{"compound": "indium monosulfide", "space_group": "P6₃/mmc", "method": "HSE06+D3", "volume [Å³/atom]": 25.4, "observed": "InS (Pnnm): volume 23.29 Å³/atom (diffraction)"}
{"compound": "SnP₂Se₆", "space_group": "R3", "method": "optB86b-vdW", "density [g/cm³]": 4.69, "energy above competing phases [meV/atom]": 4}
{"compound": "LiAlTe2", "space_group": "I-42d", "method": "derived from AMSET without the carriers' screening of phonons (r²SCAN's bands fitted to HSE06's, with spin-orbit coupling), and from the phonons' Boltzmann equation (r²SCAN+rVV10)", "peak figure of merit with electrons at 600 K for the lattice scaled from 300 K": 0.258}
{"compound": "ErSiO", "space_group": "R3̄m", "method": "r²SCAN, Reuss's bound at 300 K", "Reuss bulk modulus at 300 K by r2SCAN [GPa]": 114.7}
{"compound": "PrAgZn(121) surface", "space_group": "Imm2", "method": "r²SCAN", "surface energy [J/m2]": 0.96}
{"compound": "VS₂Br₂", "space_group": "P1̄", "method": "r²SCAN+rVV10", "remark": "without scattering by spins", "lattice thermal conductivity along a at 300 K by the Boltzmann equation in r2SCAN [W/(m K)]": 6.06, "lattice thermal conductivity along b at 300 K by the Boltzmann equation in r2SCAN [W/(m K)]": 6.09, "lattice thermal conductivity along c at 300 K by the Boltzmann equation in r2SCAN [W/(m K)]": 1.79, "mean lattice thermal conductivity with one isotope of each element at 300 K by the Boltzmann equation in r2SCAN [W/(m K)]": 4.10, "lattice thermal conductivity in its best direction at 300 K by the Boltzmann equation in r2SCAN [W/(m K)]": 6.50}
{"compound": "PaCu₄Al₂", "space_group": "I4/mmm", "method": "r²SCAN", "formation energy [eV/atom]": -0.24}
{"compound": "CuInCr₄Te₈", "space_group": "F4̄3m", "method": "r²SCAN", "net magnetic moment [μB/atom]": 0.85}
{"compound": "Ti₂SnO₆(100) surface", "space_group": "Pnnm", "method": "r²SCAN", "ionization energy [eV]": 7.98}
{"compound": "Ba₅Mo₂N₇", "space_group": "P1̄", "method": "r²SCAN", "static dielectric constant": 18.2}
{"compound": "MgZn₂Se₃", "space_group": "Cc", "method": "HSEsol", "computed least direct gap [eV]": 2.72, "computed band gap with spin-orbit coupling [eV]": 2.59, "density [g/cm³]": 4.62, "energy above competing phases [meV/atom]": 20}
{"compound": "Ag₂CdSiTe₃S(112̄) surface", "space_group": "Cm", "method": "r²SCAN", "surface energy [J/m2]": 0.30}
{"compound": "BaCu₂SiS₄", "space_group": "I222", "method": "r²SCAN+rVV10", "volume [Å³/atom]": 21.7}
{"compound": "Ti6TaRh5", "space_group": "P4/mmm", "system": "(110) surface", "method": "r²SCAN", "work function [eV]": 4.24}
{"compound": "HfMoAl", "space_group": "Amm2", "method": "r²SCAN", "shear modulus [GPa]": 72, "Young's modulus [GPa]": 187}
{"compound": "CsAg₃Se₂", "space_group": "C2/m", "method": "HSE06", "computed band gap [eV]": 0.97}
{"compound": "strontium subnitride", "space_group": "R3̄m", "method": "anisotropic Eliashberg theory in r²SCAN", "superconducting temperature by anisotropic Eliashberg theory in r2SCAN, with any correction for spin-orbit coupling [K]": 0.0}
{"compound": "α-lithium oxide", "method": "r²SCAN", "net magnetic moment [μB/atom]": 0.00}
{"compound": "Mg₂ZnS₃", "space_group": "Cmc2₁", "system": "temperature: 300, mass of: Zn, mass: 24.3", "method": "Boltzmann equation in the hybrid HSE06, with Zn's mass set to 24.3", "share of the lattice thermal conductivity that is tunnelling between modes at 300 K by the Boltzmann equation in HSE06, with one element's mass changed [%]": 1.00, "share of the heat-carrying phonons' scattering that is by four-phonon collisions at 300 K by the Boltzmann equation in HSE06, with one element's mass changed [%]": 14.0, "free path beyond which half of the heat is carried at 300 K by the Boltzmann equation in HSE06, with one element's mass changed [nm]": 84.4, "lattice thermal conductivity along a at 300 K by the Boltzmann equation in HSE06, with one element's mass changed [W/(m K)]": 26.98, "lattice thermal conductivity along b at 300 K by the Boltzmann equation in HSE06, with one element's mass changed [W/(m K)]": 29.46, "lattice thermal conductivity along c at 300 K by the Boltzmann equation in HSE06, with one element's mass changed [W/(m K)]": 29.28}
{"compound": "TaV₂C", "space_group": "I4/mmm", "method": "r²SCAN", "shear modulus [GPa]": 142, "Young's modulus [GPa]": 359}
{"compound": "potassium iodate", "space_group": "R3c", "method": "r²SCAN", "volume [Å³/atom]": 17.7, "observed": "KIO3 (P1): volume 17.76 Å³/atom (diffraction)"}
{"compound": "NdCo₂Ge₂", "space_group": "I4/mmm", "method": "r²SCAN+rVV10", "volume [Å³/atom]": 16.5}
{"compound": "Lu2Ge2O7", "space_group": "C2/m", "method": "DD-RSH-CAM with spin-orbit coupling", "computed band gap [eV]": 7.66}
{"compound": "ordered Ba₀.₅Ca₀.₅Te₂(212) surface", "space_group": "P4/nbm", "method": "r²SCAN", "surface energy [J/m2]": 0.41}
{"compound": "K₂Sn₃O₇(001) surface", "space_group": "Pnma", "method": "r²SCAN", "ionization energy [eV]": 5.34}
{"compound": "CaMn₂O₄", "space_group": "Fddd", "method": "r²SCAN+U", "bulk modulus [GPa]": 101}
{"compound": "Ta2Co6B", "space_group": "Fm-3m", "system": "(211) surface", "method": "r²SCAN", "surface energy [J/m2]": 2.96}
{"compound": "Li₃Sr₃Ni₄N₄(100) surface", "space_group": "Immm", "system": "spin-paired calculation", "method": "LDA", "work function [eV]": 3.30}
{"compound": "α-zinc orthovanadate", "method": "r²SCAN0", "computed band gap [eV]": 5.58, "observed": "band gap 2.96 eV (powder, UV-vis absorption edge with integrating sphere)"}
{"compound": "Sc2VRe3", "space_group": "R-3m", "method": "r²SCAN", "density [g/cm³]": 11.46, "energy above competing phases [meV/atom]": -7, "cohesive energy [eV/atom]": 6.24, "states at Fermi level [per eV per atom]": 0.58}
{"compound": "Ta4Mo3", "space_group": "C2/m", "method": "phonons alone in PBEsol, at 300 K, with spin-orbit coupling", "phonon-limited resistivity at 300 K, with spin-orbit coupling [μΩ cm]": 8.58, "mean free path of electrons at 300 K, with spin-orbit coupling [nm]": 10.6}
{"compound": "Hf5Al3N", "space_group": "P63/mcm", "system": "(11-20) surface", "method": "r²SCAN", "work function [eV]": 4.53}